Q: What does SevenNet-0 (machine-learned potential) give for the Ba-Ir-Ga compound BaIrGa₆ (P4/mmm)?
A: The elastic stiffness coefficient c44 is 16.46 GPa, the Hill-averaged Poisson ratio is 0.384, the longitudinal wave speed cL in a polycrystal is 3.427 km s⁻¹, the transverse acoustic velocity vT in polycrystalline form is 1.487 km s⁻¹ and the Debye characteristic temperature from elastic data is 182.2 K.

Experiment gives MoO3 (orthorhombic alpha-MoO3, Pnma) a smallest direct gap of 3.2 eV (nanostructure, diffuse reflectance spectroscopy).
Task: estimate the rev-vdW-DF2 result for alpha-MoO₃ ((010) plane strained biaxially by +2.4%).
Answer: calculated min. direct gap 2.950 eV